Computed values

Cd₃Pd (space group I4/mmm, #139) by r²SCAN → volume 18.5 Å³ per atom
ordered BaHf₀.₅Zr₀.₅N₂ (space group I-4, #82) by r²SCAN → volume 19.3 Å³ per atom
Y₂Si₃N₆ (space group C2/m, #12) by r²SCAN → volume 12.5 Å³ per atom
ordered BeCd₀.₅Zn₀.₅Se₂ (space group P3m1, #156) by MACE-MPA-0 (machine-learned potential) → volume 22.0 Å³ per atom
BaMg₂InGa (space group Fmm2, #42) by HISS → volume 28.0 Å³ per atom
CaSnS₂ (space group P4/mmm, #123), (001) in-plane biaxial strain of -1.5% by GGA-PBEsol → volume 22.5 Å³ per atom
D019 WCo3 (space group P63/mmc), -2% biaxial strain in the (0001) plane by r²SCAN → volume 11.0 Å³ per atom [experimental value: unstrained WCo3 (P63/mmc): volume = 11.69 Å³/atom (diffraction)]
La6As2SbBi3 (space group C2/m) by PET-MAD-S 1.6 (machine-learned potential) → volume 33.8 Å³ per atom
TiNi2Al (space group Fm-3m) by GGA-PBEsol → volume 12.4 Å³ per atom
Ga₂Se₂Te (space group C2/m, #12) by rev-vdW-DF2 → volume 24.8 Å³ per atom [experimental value: Ga2Se2Te (I41md): volume = 28.26 Å³/atom (diffraction)]
Mg₆SiAl (space group P4/mmm, #123) by PET-MAD-S 1.6 (machine-learned potential) → volume 19.9 Å³ per atom
orthorhombic OsB₂, (001) in-plane biaxial strain of -2% by GGA-PBEsol → volume 8.8 Å³ per atom [experimental value: unstrained OsB2 (Pmmn): volume = 9.14 Å³/atom (diffraction)]
V₃Mo₃Ge₂ (space group R32, #155) by AM05 → volume 13.9 Å³ per atom
WPdPt (space group Cmcm), +2.4% biaxial strain in the (100) plane by PET-MAD-S 1.6 (machine-learned potential) → volume 15.6 Å³ per atom
B31 NiSi, (001) in-plane biaxial strain of +1.5% by GGA-PBEsol → volume 12.0 Å³ per atom [experimental value: unstrained NiSi (Pnma): volume = 12.09 Å³/atom (diffraction)]
Zr₈CuAgGa₂ (space group P422, #89) by SG4 → volume 19.6 Å³ per atom